First-principles data

Mg3Zn4O7 in C2 by DD-r2SCANH => computed width of the largest electronic gap close to EF 4.879 eV, computed highest occupied to lowest unoccupied eigenvalue gap 4.879 eV
CuAlCl4 in I-4, #82 by TASK => computed width of the largest electronic gap close to EF 4.408 eV, computed highest occupied to lowest unoccupied eigenvalue gap 4.408 eV; vs lab value: CuAlCl4 (P-42c): optical gap 4.39 eV (powder, diffuse reflectance)